the (0 1 0) IrIn₂BiO₈ surface in Cmmm (10.4 Å film) was studied in HSE06 hybrid DFT (remark: not the ground state), where its net spin moment equals 0.17 μB/atom.
Within r2SCAN meta-GGA, sodium-site cadmium in RbNaS in P4/nmm (1 in 8) is found to have a lattice parameter a of 4.693 angstrom, a c lattice constant of 7.652 angstrom, a doped-site bond distance d_avg, averaged over the 4 nearest neighbours of 2.845 angstrom and a relative variation of the volume per atom of 1.390 %.
Within PBEsol+DMFT, CoNi₃ in R3̄m is found to have a maximum long-time d-shell magnetic moment in the paramagnetic phase of 0.938 Bohr magnetons, a maximum short-time (τ = 0) d-shell moment of 1.656 Bohr magnetons and an effective mass enhancement of 2.251.
the (112̄0) NiAgCu₂ surface in R3m (3.9 Å film) was studied in DFT (PBEsol), where its net spin moment equals 0.12 μB/atom.
Within SCAN+rVV10, silicon-site indium (next to 4 Nb, 9 Si and 1 Ti) in TiNb₂Si₆ in C222 (1 in 24) is found to have a mean density of states in a window of roughly ±0.4 eV centred on EF of 0.277 states/eV per atom.
Within r2SCAN meta-GGA, the (1 0 0) Ag₂GeO₃ surface in Cmc2₁ (9.7 Å film) is found to have a surface energy per unit area of 0.35 J/m2.
Within DFT (PBEsol), iron-site manganese (site 6 of 6) in Fe₆Co₄PdNi in P4mm (8.33% Mn) is found to have a mean density of states in a window of roughly ±0.4 eV centred on EF of 0.916 states/eV per atom, a spin polarization around the Fermi energy of -57.14 %, a total spin moment ms of the cell of 48.99 Bohr magnetons and a maximum spin magnetic moment on a single atom of 2.969 Bohr magnetons.
Within WC, the (1 0 0) ZrNbGa surface in P4/nmm (9.6 Å film) (remark: doubtful: it includes the strain energy of another functional's geometry) is found to have a surface energy per unit area of 2.27 J/m2.
Within HSE06 hybrid DFT, Ru₅Pt₃Al₈ in Pm3̄m (remark: doubtful) is found to have a mean density of states in a window of roughly ±0.4 eV centred on EF of 0.134 states/eV per atom.
A neutral phosphorus self-interstitial in In₇P₆Sb in R3m (42-atom cell, from the pure elements) was studied in r2SCAN+D3(BJ)-ATM (remark: doubtful: it includes the strain energy of another functional's geometry), where its formation energy E_f equals 2.40 eV.
Zirconium-site bismuth (site 1 of 4) in HfZr₄Se₇Te₃ in P3m1 (8.33% Bi) was studied in r2SCAN+D3(BJ), where its lattice parameter a equals 3.852 angstrom, its c lattice constant equals 32.05 angstrom, its doped-site bond distance d_avg, averaged over the 6 nearest neighbours equals 2.984 angstrom and its relative variation of the volume per atom equals 1.476 %.
Within HSE06 hybrid DFT, calcium-site iron in CaV₂O₅ in Pmmn (1 in 4) (remark: not the ground state) is found to have a theoretical largest energy gap near the Fermi level of 2.787 eV, a theoretical gap between the highest occupied and lowest unoccupied levels of 2.787 eV, a total spin moment ms of the cell of 12 Bohr magnetons and a maximum spin magnetic moment on a single atom of 3.700 Bohr magnetons.
Within HISS, the (112̄0) BeZn₂SeTe₂ surface in P3m1 (6.1 Å film) is found to have a CBM depth below vacuum of 3.52 eV.
YTiPt in P6̄2m was studied in DFT (PBEsol), where its E_form equals -0.79 eV atom⁻¹.
InGeTe₃ in P3̄1m was studied in DFT-LDA (remark: doubtful: the gap is so narrow that the bands may be inverted), where its conduction-band effective mass equals 0.07 mₑ.
Within DFT (PBEsol), lanthanum-site gadolinium (12-fold site) in La₃Cu in P4/mmm (1 in 24) is found to have a mean density of states in a window of roughly ±0.4 eV centred on EF of 1.299 states/eV per atom, a spin polarization around the Fermi energy of -2.15 %, a total spin moment ms of the cell of 7.794 Bohr magnetons and a maximum spin magnetic moment on a single atom of 7.368 Bohr magnetons.
Oxygen-site sulfur in double perovskite Ba₂MgMoO₆ (1 in 24) was studied in r2SCAN meta-GGA, where its ΔE_sub equals 4.15 eV.
Zr₃AlN₂ in P6₃/mmc was studied in DFT (PBEsol), where its mean density of states in a window of roughly ±0.4 eV centred on EF equals 0.453 states/eV per atom.
A neutral missing mercury atom (site 4 of 5) in Hg₅ZnTe₆ in P3m1 (48-atom cell, from the pure elements) was studied in DFT (PBEsol), where its formation energy E_f equals 1.29 eV.
chalcopyrite (CuFeS₂) was studied in PET-OMat-S (machine-learned potential) (remark: not the ground state), where its mean atomic volume equals 17.5 Å^3/atom. As measured, it has a volume of 18.22 Å³/atom (diffraction).
W substituting for Y (17-fold site) in YSi3 in I4/mmm (1 in 8) was studied in SOGGA, where its ΔE_sub equals 3.74 eV.
Within DFT (PBEsol), LaScNiS₃ in P2₁/m is found to have a G_VRH of 47.78 GPa, a Young's modulus (Voigt–Reuss–Hill average) of 121.3 GPa, a Voigt-Reuss-Hill Poisson ratio ν_VRH of 0.269, a longitudinal sound speed in the polycrystalline material of 5.539 km s⁻¹, a transverse elastic wave velocity in the polycrystal of 3.112 km s⁻¹ and an elastic-constant Debye temperature TD of 386.4 K.
Within HSE06 hybrid DFT, Ti₅Rh in P4/mmm is found to have a mean density of states in a window of roughly ±0.4 eV centred on EF of 0.774 states/eV per atom.
the (0 0 1) Ti₈Al surface in I4/mmm (7.9 Å film) was studied in vdW-DF3-opt2 (remark: doubtful: it includes the strain energy of another functional's geometry), where its surface energy per unit area equals 1.97 J/m2.